DFT results

crystal	space group	case	experimental value	method	atomic volume [Å³ per atom]
cesium bismuth zirconium oxide CsBiZr<sub>2</sub>O<sub>6</sub>	P4/mmm, tetragonal	-	-	MACE-MPA-0+D3(BJ) (machine-learned potential)	15
germanium-I	-	-	volume 22.64 Å³/atom (298 K, diffraction)	DFT-LDA	22
monoclinic BaBiO3	C2/m	+3% biaxial strain in the (100) plane	unstrained BaBiO3 (C2/m): volume 16.51 Å³/atom (diffraction)	PET-OMAD-S (machine-learned potential)	17
ordered InP<sub>0.8</sub>As<sub>0.2</sub>	I-4m2, tetragonal	+0.75% biaxial strain in the (001) plane	-	r2SCAN meta-GGA	26
Ge<sub>2</sub>N<sub>2</sub>O	Imm2, orthorhombic	-	Ge2N2O (Cmc21): volume 13.68 Å³/atom (diffraction)	PBE+D3(BJ)	14
AuH<sub>4</sub>CoO<sub>4</sub>	P-1, triclinic	-	-	rVV10	10
diplatinum silicide	I4/mmm, tetragonal	+1% biaxial strain in the (001) plane	unstrained Pt2Si (I4/mmm): volume 15.49 Å³/atom (diffraction)	DFT (PBEsol)	15
tin platinum sulfide SnPtS<sub>4</sub>	P2/m, monoclinic	+2% biaxial strain in the (100) plane	-	PBE+D3(BJ)	20
CdZnMn4O8	F222	+3% biaxial strain in the (001) plane	-	DFT (PBEsol)	11
CuS	P42/mmc	+3% uniaxial strain along [110]	unstrained CuS (P63/mmc): volume 17.04 Å³/atom (diffraction)	r2SCAN meta-GGA	18
Au<sub>4</sub>CuAgSn<sub>6</sub> intermetallic	P3m1, trigonal	-	-	PET-OMat-S (machine-learned potential)	23
Zr<sub>5</sub>C<sub>2</sub>N<sub>3</sub>	R-3m, rhombohedral	at 8 GPa	-	DFT-LDA	12
SrZn2N2	P-3m1	-	-	r2SCAN meta-GGA	13
Ge3Si	P3m1	+2.4% uniaxial strain along [1-100]	-	Tersoff (force field)	22
Ba3IrMn2O9	R3m	-	-	DFT (PBEsol)	13
vanadium tungsten silicide VWSi<sub>4</sub>	Cmmm, orthorhombic	-	-	PET-OMAD-S (machine-learned potential)	13